DFT results

crystal	symmetry	system	functional	remark	calculated electronic band gap [eV]	lab value
aluminium hydride	R$\bar{3}$c, No. 167	under 20 GPa pressure	HSE06@PBE	-	3.85	AlH3 (R-3c) at ambient pressure: optical gap = 3.72 eV (powder, UV-vis diffuse reflectance absorption edge)
Sc$_3$HfN$_4$	Cmmm, No. 65	uniaxial [001] strain of -3%, laterally clamped	r²SCAN	-	0.00	-
Cu2ZnTiS2Se2	Aem2	-	HSE06	doubtful	0.45	-
Hg$_3$Zn$_3$Se$_4$Te$_2$	P3m1, No. 156	ε_[0001] = -4.5%, uniaxial	TPSS	doubtful: the gap is so narrow that the bands may be crossed or inverted	0.07	-
Mg2Y2Rh4SnSi3	P1	-	HSE06	-	0.00	-
copper(II) oxide	P4$_2$/mmc, No. 131	-	LAK	-	0.00	-
Sn$_7$Si$_2$C$_3$	P3m1, No. 156	under 4 GPa pressure	r²SCAN	-	0.00	-
Sn$_6$CuTeSe	P$\bar{6}$, No. 174	-	HSE06	-	0.00	-
Sr$_3$Mg$_2$P$_4$	C2/m, No. 12	-	vdW-DF3-opt1	-	0.00	-
MgNb$_2$B$_6$	P6/mmm, No. 191	-	HSE03	-	0.00	-
Pb$_2$Lu$_2$O$_5$	P4/mmm, No. 123	same cell size and shape as Ba$_2$Lu$_2$O$_5$	LDA	-	0.54	-
MoTaS$_2$Se$_2$	P$\bar{6}$m2, No. 187	+0.8% equibiaxial strain in (0001)	rev-vdW-DF2	-	0.00	-
CsMg2Cd2As3	Pmmm	-	DD-RSH-CAM	-	1.32	-
perovskite potassium tantalum oxide	-	+2% equibiaxial strain in (110)	HSE06	-	3.35	unstrained KTaO3 (perovskite, Pm-3m): band gap = 3.5 eV (approximate)
tin tetrahydride	C2/c, No. 15	-	DD-r2SCANH	-	7.50	-
carbon dioxide	P4$_2$/mnm, No. 136	under 0.5 GPa pressure	DD-r2SCANH	-	11.83	-